Simulation summary

1. tetragonal BrCa2ClH2 (P4mm), biaxially strained by -2% in the (001) plane: PBE+D3(BJ) (remark: without LO-TO splitting) top optical phonon 1058 cm⁻¹
2. cubic AlCoMnNb (F-43m): PW91 (remark: without LO-TO splitting) top optical phonon 321 cm⁻¹
3. CdZnO2 (P-4m2), +1.5% uniaxial strain along [100]: DFT-PBEsol (remark: without LO-TO splitting) top optical phonon 488 cm⁻¹
4. Pb2ZrSnO6 (Cm): SevenNet-l3i5 (machine-learned potential) (remark: without LO-TO splitting) top optical phonon 658 cm⁻¹
5. CaMgCuO3 (Imm2): MACE-MPA-0 (machine-learned potential) (remark: without LO-TO splitting) top optical phonon 668 cm⁻¹
6. PbF4 (I4/mmm), at 8 GPa: PBE+D3(BJ) (remark: without LO-TO splitting) top optical phonon 607 cm⁻¹
7. cubic CN3Ti4 (Pm-3m), at a pressure of 10 GPa: PET-MAD-S 1.6 (machine-learned potential) (remark: without LO-TO splitting) top optical phonon 604 cm⁻¹
8. GaBAsP (R3m), +1.5% uniaxial strain along [1-100], other dimensions held: r2SCAN+rVV10 (remark: without LO-TO splitting) top optical phonon 714 cm⁻¹
9. MoSe2, sheet, +2% uniaxial strain in its plane, at right angles to a shortest lattice vector, other dimensions held: DFT-PBEsol (remark: without LO-TO splitting) top optical phonon 353 cm⁻¹
10. InGaP2 (P3m1), -1.6% biaxial strain in the (0001) plane: PBE+D3 (remark: without LO-TO splitting) top optical phonon 360 cm⁻¹ [measured: unstrained InGaP2 (alloy, F-43m): highest zone-centre phonon = 372 cm⁻¹ (infrared transmission)]
11. Mg2ZnO3 (P-3m1), +2.4% biaxial strain in the (0001) plane: DFT (LDA) (remark: without LO-TO splitting) top optical phonon 607 cm⁻¹
12. orthorhombic Al4AsP2Sb (Pmm2), biaxially strained by -2% in the (010) plane: DFT-r2SCAN (remark: without LO-TO splitting) top optical phonon 425 cm⁻¹